Calculated properties

[r2SCAN] GdTiO3 (space group Pnma), (010) surface: E_surf = 1.55 J m-2
[r2SCAN] In2TeSe (space group P-6m2): cell volume per atom = 34.0 Å3/atom
[HSE06] Cd2SeTe2Zn (space group Cmc21, no. 36): calculated smallest direct gap = 1.67 eV, calculated Eg^SOC = 1.44 eV, density ρ = 5.60 g/cc, decomposition energy ΔEd (compound minus competing phases) = 33 meV per atom
[r2SCAN+rVV10] barium lanthanum copper telluride (BaLaCuTe3) (space group Cmcm, no. 63): cell volume per atom = 33.3 Å3/atom [expt.: BaLaCuTe3 (Pnma): volume 32.60 Å³/atom (diffraction)]
[r2SCAN+rVV10] yttrium silver sulfide (YAgS2) (space group R3m, no. 160): density ρ = 4.64 g/cc, decomposition energy ΔEd (compound minus competing phases) = 51 meV per atom, cohesive energy per atom = 4.94 eV per atom
[r2SCAN] gallium tin oxide (GaSnO2) (space group R-3m, no. 166), neutral vacant oxygen site, at the O-rich extreme: energy of formation = 4.21 eV
[learned potential, on a structure that it relaxed and DFT didn't] Ta2Fe3Ga (space group P63/mmc), (0001) surface, slab: large: MLIP adsorption energy of H (MLIP-relaxed structure, no DFT relaxation) = -0.76 eV, adsorption energy of CH3 predicted by a machine-learned interatomic potential on its own optimized structure, with no DFT optimization = -0.08 eV, MLIP-predicted ΔE_H* − ΔE_CH3* on a structure relaxed with the MLIP only = -0.68 eV
[r2SCAN] YBO3 (yttrium borate) (space group Cmcm, no. 63): incompressibility = 176 GPa [expt.: YBO3 (monoclinic pseudo-vaterite, C2/c): bulk modulus 164 GPa (high-pressure powder XRD)]
[r2SCAN+U] AsNiO3 (space group P1, no. 1): density ρ = 5.02 g/cc, decomposition energy ΔEd (compound minus competing phases) = 55 meV per atom
[r2SCAN] Na2BiO3 (space group C2/c): density ρ = 6.30 g/cc, decomposition energy ΔEd (compound minus competing phases) = 24 meV per atom, cohesive energy per atom = 3.66 eV per atom, D(EF) = 0.04 per eV per atom
[r2SCAN] Zr4PtAl (space group I422), (332) surface: electron work function = 3.93 eV
[r2SCAN] orthorhombic FeMnP: incompressibility = 188 GPa
[HSE06] Cd7Hg8O16Sb (space group C2/m, no. 12): E_f = -0.70 eV per atom
[HSE06] Ba3CoO5 (space group Pnma): calculated smallest direct gap = 2.09 eV
[r2SCAN] PbHf2O5 (space group Cmmm), (110) surface: IP = 5.77 eV
[r2SCAN] Mn2Ni intermetallic (space group Pnma, no. 62), (012) facet: E_surf = 1.96 J m-2
[r2SCAN] AsInTe3 (space group P21/m, no. 11), (001) facet: E_surf = 0.05 J m-2
[r2SCAN] yttrium hafnium nitride (YHfN2) (space group R-3m, no. 166), (10-14) facet, slab: large: E_ads of OH (r2SCAN) = -1.92 eV
[r2SCAN+U+rVV10] 2H-copper aluminum oxide (space group P63/mmc, no. 194): E_f = -2.35 eV per atom
[r2SCAN] silver scandium tungsten oxide (AgScW2O8) (space group P2/c, no. 13): E_f = -2.39 eV per atom
[r2SCAN] titanium tantalum boride (TiTa3B4) (space group Pmm2, no. 25): density ρ = 11.92 g/cc, decomposition energy ΔEd (compound minus competing phases) = -9 meV per atom, cohesive energy per atom = 7.57 eV per atom, D(EF) = 0.22 per eV per atom
[r2SCAN+U] Sr2NiWO6 (strontium nickel tungstate) (space group I4/m, no. 87), neutral vacant oxygen site, at the O-rich extreme: energy of formation = 5.69 eV
[HSE06] copper zinc aluminum selenide (CuZn2AlSe4) (space group I-42m, no. 121): calculated band gap = 2.30 eV
[r2SCAN] Rh5Pt2 intermetallic (space group I4/mmm, no. 139): density ρ = 15.14 g/cc, decomposition energy ΔEd (compound minus competing phases) = 13 meV per atom, cohesive energy per atom = 5.50 eV per atom, D(EF) = 1.40 per eV per atom
[r2SCAN+rVV10] PtAgBi2 intermetallic (space group P-3m1, no. 164), (02-21) facet: electron work function = 4.26 eV
[HSE06 with spin-orbit coupling] AgSbSe (space group Pnma): SOC-included electronic gap at the HSE06 level = 0.47 eV, signed inversion gap at the HSE06 level (positive if normal, negative if inverted) = 0.47 eV
[HSE06] zirconium telluride (Zr2Te) (space group Pnma, no. 62): calculated band gap = 0.00 eV
[r2SCAN+rVV10] Sr2TeS (space group R-3m): cell volume per atom = 31.8 Å3/atom
[r2SCAN] La2Si3 (space group P-1): total magnetic moment per atom = 0.00 μB/atom
[PBEsol] C2SiV5 (space group I4/mcm, no. 140): E_f = -0.62 eV per atom
[r2SCAN+rVV10] Pr2Cu2Sn3 intermetallic (space group Cmcm, no. 63): shear modulus G = 51 GPa, Young's modulus = 127 GPa
[r2SCAN] LuPdGa2 intermetallic (space group Cmcm, no. 63), (010) facet: electron work function = 4.46 eV